Calculated properties

| crystal | space group | case | expt. | theory | remark | result |
|---|---|---|---|---|---|---|
| La2Ta2O9 | C2/m | - | - | vdW-DF2 | doubtful | density of states within about 0.4 eV of the Fermi level 0.095 states/eV per atom |
| cinnabar (mercury(II) sulfide) | P3221 | -2.25% biaxial strain in the (10-10) plane | - | PBE+D3(BJ) | - | hole mass (harmonic mean over directions) 0.827 m_e; energy relative to the unstrained cell 3.957 meV/atom; mean in-plane stress, positive in tension -1.200 GPa |
| Ir2PtNiSi4 | Pm | -2.4% biaxial strain in the (100) plane | - | DFT-PBE | - | lattice constant a 5.480 Å; lattice constant b 3.435 Å; lattice constant c 5.904 Å; density 11.21 g/cm³; mean distance to the nearest neighbour 2.374 Å; shortest distance from Ir to its first shell of neighbours 2.363 Å |
| GeSe | - | sheet, +1.5% biaxial strain in its plane | - | DFT-PBEsol | - | mean distance to the nearest neighbour 2.501 Å; height between the outermost atoms 2.616 Å; shortest distance from Ge to its first shell of neighbours 2.501 Å; longest distance from Ge to its first shell of neighbours 2.677 Å |
| ScBSb2 | Amm2 | - | - | SevenNet-0 (machine-learned potential) | - | lowest optical phonon at the zone centre (negative if imaginary) -300.7 cm⁻¹ |
| ordered Hg0.5Cd0.5Te | P-4m2 | - | - | Stillinger-Weber (force field) | - | volume 33.8 Å³/atom |
| CaTmCo7 | R-3m | - | - | DFT-PBE | - | formation energy -0.05 eV/atom |
| ordered Ga0.5Al0.5P | P3m1 | -0.5% uniaxial strain along [0001] | - | GFN1-xTB (tight binding) | - | volume 21.9 Å³/atom |
| Ni3Ag3Sn2 | Pm | - | - | PET-OMat-S (machine-learned potential) | - | volume 16.2 Å³/atom |
| tetragonal sodium metatantalate | P4/mbm | - | NaTaO3 (perovskite, Pnma): band gap = 4.0 eV (approximate) | DFT-PBE | - | calculated smallest direct gap 2.613 eV |
| KLaNb2O6 | P4/mmm | - | - | MACE-MPA-0 (machine-learned potential) | - | formation energy -2.82 eV/atom |
| hexagonal diamond Si | P63/mmc | +1% biaxial strain in the (10-10) plane, other dimensions held | - | PET-OMAD-S (machine-learned potential) | - | lowest optical phonon at the zone centre (negative if imaginary) 88.43 cm⁻¹ |
| ZnGe4S5 | I4/mmm | at 6 GPa | - | PET-OMat-S (machine-learned potential) | - | volume 18.0 Å³/atom |
| WSiC2 | P3m1 | - | - | DFT-PBE | without LO-TO splitting | highest zone-center phonon 767 cm-1 |
| Re3Fe3Pt2 | Amm2 | - | - | PET-OMat-S (machine-learned potential) | - | bulk modulus 167 GPa |
| rock-salt TiC | Fm-3m | - | bulk modulus = 240 GPa | DFT-PBEsol | - | bulk modulus 267 GPa |